{"formula": "BiTaO₄ (bismuth tantalum oxide)", "sg": "C2", "measured": "BiTaO4 (P-1): band gap 3.06 eV (powder, UV-vis diffuse reflectance)", "xc": "PBEsol", "remark": "doubtful", "calculated band gap [eV]": 2.2}
{"formula": "Au₂InSn₂Sb (gold indium tin antimonide)", "sg": "P4̄m2", "xc": "HISS", "calculated band gap [eV]": 0.0}
{"formula": "SrIn5", "sg": "P6/mmm", "case": "+2.25% shear strain between [11-20] and [0001]", "xc": "r2SCAN", "calculated band gap [eV]": 0.0}
{"formula": "GaAl₂N₃ (gallium aluminum nitride)", "sg": "Imm2", "case": "+2% biaxial strain in the (001) plane, other dimensions held", "measured": "GaAl2N3 (alloy, P63mc): band gap 4.87 eV (film, optical transmittance and reflectance)", "xc": "PBEsol", "calculated band gap [eV]": 2.9}
{"formula": "RuNi7", "sg": "Fm-3m", "xc": "HSE06", "calculated band gap [eV]": 0.0}
{"formula": "intermetallic Ta₃ZrW₂", "sg": "P4/mmm", "case": "+3% uniaxial strain along [001], other dimensions held", "xc": "rev-vdW-DF2", "calculated band gap [eV]": 0.0}
{"formula": "V₂AlC MAX phase", "sg": "P6₃/mmc", "case": "+4.5% uniaxial strain along [1-100]", "measured": "unstrained V2AlC (MAX phase, P63/mmc): band gap 0 eV (a metal, no gap)", "xc": "r2SCAN", "calculated band gap [eV]": 0.0}
{"formula": "HP-Bi₂O₃", "sg": "P31c", "case": "+1.6% biaxial strain in the (10-10) plane", "measured": "unstrained Bi2O3 (α): band gap 2.85 eV (indirect)", "xc": "LDA", "calculated band gap [eV]": 1.6}
{"formula": "ZrTaSnS6", "sg": "P3m1", "case": "at 1 GPa", "xc": "HSE06+D3(BJ)", "calculated band gap [eV]": 0.0}
{"formula": "GeTe", "sg": "P3m1", "measured": "GeTe (distorted rock salt, R3m): band gap 0.6 eV", "xc": "HSE06", "remark": "doubtful", "calculated band gap [eV]": 0.3}
{"formula": "AlAs (aluminum arsenide)", "sg": "P4₂/mnm", "measured": "AlAs (F-43m): band gap 2.17 eV (indirect, approximate)", "xc": "HSE03", "calculated band gap [eV]": 1.9}
{"formula": "IrAlS (iridium aluminum sulfide)", "sg": "Pmn2₁", "case": "on the lattice of IrGaS", "xc": "SOGGA", "calculated band gap [eV]": 0.5}